Experiment gives Ge0.5Si0.5 (alloy, amorphous) an optical gap of 1.43 eV (film, hydrogenated a-Si,Ge:H, about 50 at.% Ge, magnetron sputtered, Tauc plot). At the HSE06 level, zinc-blende Ge₀.₅Si₀.₅ (No. 216) shows a calculated Eg (direct) of 2.62 eV and a calculated band gap including spin-orbit coupling of 1.02 eV.
At the HSE06 level, HgMoTe2 (P-6m2) shows a calculated Eg (direct) of 1.52 eV.
According to r2SCANh, RbHf₂TaO₇ (No. 62) has a calculated Eg (direct) of 5.86 eV, a theoretical density of 7.10 g/cm3 and a formation energy ΔEcp relative to the most competing phases of 75 meV/atom.
At the HSE06 level, InSiTe3 (P-31m) shows a calculated Eg (direct) of 1.26 eV.
At the HSE06 level, sodium aluminate (NaAlO₂) (No. 61) shows a calculated Eg (direct) of 5.76 eV.
As measured, MoO3 (orthorhombic alpha-MoO3, Pnma) has a smallest direct gap of 3.2 eV (nanostructure, diffuse reflectance spectroscopy). At the HSE06 level, MoO3-II (P21/m) shows a calculated Eg (direct) of 4.02 eV.
According to HSE06, cubic pyrochlore calcium pyrotantalate has a calculated Eg (direct) of 3.85 eV, a theoretical density of 6.48 g/cm3 and a formation energy ΔEcp relative to the most competing phases of 14 meV/atom.
Measurements on Ba2WO5 (Pnma) find a band gap of 3.9 eV (powder, UV-vis diffuse reflectance). According to HSE06, Ba₂WO₅ (No. 62) has a calculated Eg (direct) of 4.32 eV.
According to HSE06, In2Sb(PF6)2Cl3 (P1) has a calculated Eg (direct) of 4.70 eV.
According to r²SCAN, Cs₈ZnIn₁₀ (No. 126) has a calculated Eg (direct) of 0.23 eV.
According to HSE06, RuAsP₃ (No. 7) has a calculated Eg (direct) of 1.48 eV.
According to HSE06, CaGe2(BO3)2 (R-3) has a calculated Eg (direct) of 4.84 eV, a calculated band gap including spin-orbit coupling of 4.66 eV, a theoretical density of 3.12 g/cm3 and a formation energy ΔEcp relative to the most competing phases of 42 meV/atom.
At the r2SCAN+U level, NiIn₂O₄ (No. 91) shows a calculated Eg (direct) of 1.13 eV.
At the HSE06 level, Sb4Se5S (R3m) shows a calculated Eg (direct) of 0.45 eV.
According to HSE06, ordered SiAs₀.₅P₀.₅ (No. 160) has a calculated Eg (direct) of 2.53 eV.
At the HSE06 level, LuCoTe (No. 216) shows a calculated Eg (direct) of 1.37 eV.